Simulation summary

Task: estimate the r2SCAN result for ordered Mg0.2Zn0.8Te [P3m1].
Answer: formation energy -0.65 eV/atom

Q: What does r2SCAN+U+rVV10 give for NbO5V [P4/n]?
A: The volume is 12.8 Å³/atom.

Q: What does r2SCAN give for the SbSc3Se2(10-1) surface [C2/c]?
A: The work function is 3.39 eV.

Q: What does r2SCAN+rVV10 give for the Au8Mn(301) surface [I4/mmm]?
A: The work function is 5.09 eV.

Task: estimate the r2SCAN result for La2ZrO5 [C2/c] (no spin).
Answer: formation energy -3.73 eV/atom

Task: estimate the Boltzmann equation in PET-MAD, on a structure that the potential relaxed and DFT didn't result for As3Ga2In2P [C2] (temperature: 300).
Answer: mean lattice thermal conductivity at 300 K by the Boltzmann equation in a learned potential 17.02 W/(m K), lattice thermal conductivity in its best direction at 300 K by the Boltzmann equation in a learned potential 17.59 W/(m K), lattice thermal conductivity in its worst direction at 300 K by the Boltzmann equation in a learned potential 16.42 W/(m K), ratio of the best direction's lattice thermal conductivity to the worst's at 300 K by the Boltzmann equation in a learned potential 1.07, mean lattice thermal conductivity with one isotope of each element at 300 K by the Boltzmann equation in a learned potential 17.10 W/(m K) and mean width of the phonons, as a share of their frequency, at 300 K by the Boltzmann equation in a learned potential 0.83 %

Task: estimate the r2SCAN result for BiKO2 [C2/c].
Answer: net magnetic moment 0.00 μB/atom

Q: What does r2SCAN, intrinsic part, bands filled at 300 K give for W2OsB2 [Pnnm]?
A: The spin Hall conductivity in r2SCAN with the spin along its own flow is 356 ħ/e S/cm and the spin Hall conductivity in r2SCAN is -277 ħ/e S/cm.

Q: What does r2SCAN give for NSiV3 [Cmcm]?
A: The net magnetic moment is 0.00 μB/atom.

Q: What does Boltzmann equation in r2SCAN+rVV10 give for Ag2CdSe2SiTe2 [C2]?
A: The mean width of the phonons, as a share of their frequency, in r2SCAN with dispersion forces at 300 K is 8.5 %.

Task: estimate the r2SCANh result for ZnAlSbTe [R3m].
Answer: calculated least direct gap 2.15 eV, calculated band gap with spin-orbit coupling 1.92 eV, density 4.91 g/cm³ and energy above competing phases 11 meV/atom

Task: estimate the r2SCAN+U result for calcium manganite (CaMnO3) [R-3].
Answer: formation energy -2.50 eV/atom
In the lab, CaMnO3 (Pnma) shows a formation enthalpy of -1238 kJ/mol, or -2.566 eV/atom (powder).

Q: What does r2SCAN+rVV10 give for As2Se2S [C2/m]?
A: The bulk modulus is 25 GPa.

Task: estimate the r2SCAN+rVV10 result for Ag2AlInSe4 [I-4].
Answer: lattice thermal conductivity in its best direction at 300 K by the Boltzmann equation in r2SCAN 0.53 W/(m K)

Task: estimate the r2SCANh result for tetragonal lead titanate [P4mm].
Answer: calculated least direct gap 4.00 eV, density 7.64 g/cm³ and energy above competing phases -22 meV/atom
Measurements on it find a density of 7.9 g/cm³ (single crystal).

Task: estimate the r2SCAN result for BiCu3O6 [Cmmm].
Answer: largest atomic moment 0.87 μB, magnetisation 0.42 T, size of the spin polarisation at Fermi level 96 % and lead of parallel spins over the best other order 14 meV per magnetic atom

Task: estimate the r2SCAN result for CGa2NTi4 [P-3m1].
Answer: formation energy -1.09 eV/atom

Q: What does Eliashberg theory (on r2SCAN's linear response, with PBEsol's spin-orbit correction) give for AgSn2Th [I4/mmm]?
A: The product of λ and the phonons' mean square energy is 50.1 meV² and the logarithmic mean energy of the phonons that couple in r2SCAN, with any correction for spin-orbit coupling is 8.4 meV.

Q: What does r2SCAN give for iron disilicide (FeSi2) [Fm-3m]?
A: The formation energy is -0.08 eV/atom.
In the lab, FeSi2 (β-lebeauite, Cmce) shows a formation enthalpy of -19.4 kcal/mol, or -0.28 eV/atom (298 K).

Task: estimate the PBEsol result for D03 Mg3Nd.
Answer: resistivity at 300 K of a square wire 8 nm wide 38.1 μΩ cm

Task: estimate the r2SCAN+rVV10 result for wurtzite mercury telluride [P63mc].
Answer: shear modulus 13 GPa and Young's modulus 35 GPa
In the lab, HgTe (F-43m) shows a shear modulus of 14.6 GPa (290 K, Hill average from single-crystal stiffnesses) and a Young's modulus of 39.4 GPa (290 K, Hill average from single-crystal stiffnesses).

Q: What does r2SCAN, for the best-conducting or the mean polarisation give for In2Rh2Th [Cmc21] (remark: above a zero of ε1 at 0.32 eV that is too damped to count)?
A: The energy of the lowest plasmon for the best-conducting or the mean polarisation is 13.54 eV.

Task: estimate the r2SCAN result for In2Li5Mg [R-3m] (spin-orbit: if heavy).
Answer: resistivity at 300 K of a square wire 8 nm wide in r2SCAN, with any correction for spin-orbit coupling 23.2 μΩ cm

Q: What does r2SCAN give for Cl2FSb [P21/c]?
A: The net magnetic moment is 0.00 μB/atom.